Formula, Symmetry, System, Functional, Remark, Result, experiment
hexagonal Ba5Mo2Tc2O15, "P6_3/mmc, no. 194", -, r2SCAN+U, -, total magnetic moment per atom 0.00 μB/atom, -
cubic AuGa2, "Fm-3m, no. 225", -, GGA-PBE, -, cell volume per atom 20.0 Å³ per atom, volume 18.57 Å³/atom (diffraction)
NaBrF2, I-42d, -, HSE06, -, calculated band-gap energy 3.99 eV, -
zinc blende cuprous chloride, "F-43m, no. 216", -, r²SCAN, -, total magnetic moment per atom 0.00 μB/atom, -
tetragonal NaBiV2O6, "I4mm, no. 107", -, GGA-PBEsol, -, total magnetic moment per atom 0.00 μB/atom, -
cubic LiMn2Ge, "Fm-3m, no. 225", -, r²SCAN, -, cell volume per atom 14.0 Å³ per atom, -
LiW6Ge, Pm-3, -, r²SCAN, -, shear modulus G 133 GPa; E-modulus 341 GPa, -
K2NiF4-type Sr2MnO4, -, start: r²SCAN, spin-polarised G₀W₀@r2SCAN, -, G0W0 quasiparticle energy of the lowest unoccupied d level measured from EC (r2SCAN start) 0.00 eV, -
Li8Sr2Ga9, R3, -, r²SCAN, -, cell volume per atom 18.2 Å³ per atom, -
trigonal MnTi2Br6, "P-31m, no. 162", -, r2SCAN+U+rVV10, -, cell volume per atom 27.1 Å³ per atom, -
monoclinic cesium uranyl bromide (Cs2UO2Br4), "P2_1/c, no. 14", -, r²SCAN, -, E_form -2.31 eV atom⁻¹, -
WCo5P3, Amm2, -, r²SCAN, -, E_form -0.35 eV atom⁻¹, -
Cs3MnBr5, I4/mcm, -, r2SCAN+U+rVV10, -, E_form -1.81 eV atom⁻¹, -
monoclinic Ba3Ni4Sb6, "C2/m, no. 12", -, GGA-PBE, -, D_calc 6.56 g/cm^3; formation energy ΔEcp relative to the most competing phases 29 meV/atom; cohesive energy of the solid 3.72 eV atom⁻¹; electronic DOS g(EF) 0.54 per eV per atom, -
Cu2V2O7, Fdd2, -, a study of an altermagnet's splitting in HSE06 (with r2SCAN+U's k-mesh correction), from a coarse k-mesh, average altermagnetic splitting ⟨ΔE⟩ from HSE06 0.016 eV, -
orthorhombic BiNiReO6, "Pna2_1, no. 33", -, r2SCAN+U, -, calculated band-gap energy 1.81 eV, -